First-principles data

[HISS] ScAlNAs (R3m), on the lattice of GaAlNAs (remark: doubtful): calculated lowest direct band-gap energy E_dir = 0.463 eV
[HSE06+BSE] Na3SeO4H (P-43m): binding energy of the lowest Q = 0 exciton = 0.971 eV, E_opt (first bright exciton) = 3.236 eV, refractive index at 589 nm including excitonic effects = 1.903
[optB88-vdW] SrCaSb (I4/mmm): atomic volume = 34 Å^3/atom
[SG4] BeZnS2 (Pmn21) (remark: doubtful): orientationally averaged effective hole mass (harmonic average) = 0.713 m_e
[DFT-PBEsol] Mg2CaSb2 (P-3m1): atomic volume = 28 Å^3/atom [experimental value: volume = 28.51 Å³/atom (diffraction)]
[DFT-PBEsol] scandium aluminate (P21/m), ε_biax = +3% in the (100) plane: low-frequency dielectric constant = 11
[DFT-r2SCAN] MoNb3W4 (Cm), ε_biax = +0.75% in the (001) plane: DOS near EF (about ±0.2 eV) = 0.474 states/eV per atom, E(ε) − E(0) = 2.266 meV atom⁻¹, direction-averaged in-plane stress σip (positive for tension) = 2.886 GPa
[PET-OMAD-S (machine-learned potential)] HfReB2 (Amm2): Voigt–Reuss–Hill shear modulus = 120.6 GPa, Young's modulus (Voigt–Reuss–Hill average) = 309.2 GPa, ν_VRH = 0.282, longitudinal wave speed cL in a polycrystal = 5.218 km s⁻¹, S-wave velocity of the polycrystalline material = 2.877 km s⁻¹, θD^el = 429.1 K
[DFT-r2SCAN] ordered HgGe0.5Si0.5As2 (I-4): atomic volume = 25 Å^3/atom
[DFT-HSE06] rock-salt tantalum carbide (Fm-3m): heat of formation = -0.7 eV/atom [experimental value: formation enthalpy = -146.4 kJ/mol (single crystal, 298 K)]
[DFT-PBEsol] calcium indate (Fd-3m), -3.6% biaxial strain parallel to (001), zero out-of-plane strain: E(ε) − E(0) = 34.20 meV atom⁻¹, direction-averaged in-plane stress σip (positive for tension) = -11.48 GPa
[DFT-r2SCAN] GeSiCSn (P-4m2): atomic volume = 18 Å^3/atom
[SevenNet-l3i5 (machine-learned potential)] Ti3ZnAlIn (I4/mmm): heat of formation = -0.3 eV/atom
[r2SCAN+rVV10] SnC2N2Se2 (P-1): orientationally averaged effective hole mass (harmonic average) = 0.649 m_e
[DFT-PBEsol] YFrTe2 (P63/mmc) (remark: without LO-TO splitting): top zone-centre optical mode = 187 1/cm
[DFT-PBEsol] ScK3Cl6 (R-3), +1.6% uniaxial strain parallel to [0001]: atomic volume = 30 Å^3/atom
[DFT-r2SCAN] PtTl2Br4Cl2 (I4/mmm): heat of formation = -0.9 eV/atom
[SevenNet-l3i5 (machine-learned potential)] KZrPO5 (C2/c) (remark: without LO-TO splitting): top zone-centre optical mode = 1014 1/cm
[HISS] Sr2Au3Ge (R-3m): calculated energy gap = 0.0 eV
[DFT-HSE06] Sn2SiC (P3m1), -1% uniaxial strain parallel to [0001]: calculated energy gap = 0.0 eV
[PBEsol+D3] CdMg2OTe2 (C222): calculated energy gap = 0.0 eV
[DFT (LDA)] FeNiP (P4/nmm): net magnetic moment μ = 0.3 μ_B/atom
[DFT-r2SCAN] KBaHgBi (F-43m): atomic volume = 37 Å^3/atom
[DFT-PBEsol] CdTlNaSe2 (C2/m): calculated lowest direct band-gap energy E_dir = 0.894 eV
[HSEsol+SOC] GaPSe4 (P-42c), at p = 1 GPa: calculated lowest direct band-gap energy E_dir = 2.357 eV
[DFT-r2SCAN] Ca2N2H (C2/c): DOS near EF (about ±0.2 eV) = 0.299 states/eV per atom
[DFT-r2SCAN] Cd2ZrY (P4/mmm): DOS near EF (about ±0.4 eV) = 0.836 states/eV per atom, maximum zone-centre phonon frequency ω_max of the modelled cell = 175.4 1/cm
[B3PW91] AuS (C2/m), -1.5% biaxial strain in the (100) plane: calculated energy gap = 1.9 eV
[DFT-PBEsol] Ba3SrAg4Se6 (Cm), -0.5% biaxial strain in the (100) plane (remark: without LO-TO splitting): top zone-centre optical mode = 176 1/cm
[HSE06+BSE] ZnCdAl4O8 (C2/m): refractive index at 589 nm including excitonic effects = 1.858
[DFT-HSE06] TlRbS (P3m1): atomic volume = 35 Å^3/atom
[DFT-r2SCAN] CuRu2Sc3 (Cmmm): electron-phonon interaction constant lambda = 0.167, conduction-electron mean free path at 300 K = 17.07 nm